BeCu (Pm-3m): calculated and measured properties

Lattice constant a. Calculations give 2.672 Å with DFT (r2SCAN). Experiment gives 2.7 Å (CsCl type, 298 K) and 2.71 Å (γ cP2).

Volume. Calculations give 9.438 Å³/atom with DFT (PBEsol), 9.45 Å³/atom with revTPSS, 9.417 Å³/atom with TM, 9.78 Å³/atom with DFT (PBE), 9.466 Å³/atom with PET-OMAD-S (machine-learned potential), 9.48 Å³/atom with r2SCAN+rVV10 and 9.55 Å³/atom with DFT (r2SCAN). Measurements give 9.82 Å³/atom (diffraction).